Task: estimate the rev-vdW-DF2 result for a neutral Te vacancy in 2H-WTe2 in P63/mmc (24-atom cell, Te-rich).
Answer: defect formation energy 2.84 eV

Q: What does rev-vdW-DF2 give for HfZrS4 in C2/m?
A: The volume is 22.3 Å³ per atom.

Q: What does PBE give for ordered In2S2Te0.5Se0.5 in P1 (remark: doubtful: the gap is so narrow that the bands may be crossed or inverted)?
A: The calculated band gap is 0.05 eV.

Q: What does PBE0@PBE give for the (001) surface of InGaAlN3 in P21 (9.8 Å film)?
A: The electron affinity is 3.82 eV.

Q: What does PBEsol give for the (001) surface of C54 TiSi2 in Fddd (10.7 Å film) (remark: doubtful: it includes the strain energy of another functional's geometry)?
A: The surface energy is 2.15 J/m².

Task: estimate the r2SCAN result for chalcopyrite silver gallium sulfide (110) in I-42d (film thickness 14.0 Å).
Answer: calculated smallest direct gap 2.020 eV
Measurements on bulk AgGaS2 (I-42d) find a band gap of 2.62 eV (298 K).

Task: estimate the PBE0@PBE result for KSbS2 in C2/c.
Answer: calculated band gap 2.97 eV
Experiment gives it a band gap of 1.67 eV (polycrystal, 300 K, database entry flagged as not calculated).

Task: estimate the PBE result for ScZnInO4 (11-20) in R3m (film thickness 6.9 Å).
Answer: electron affinity 3.75 eV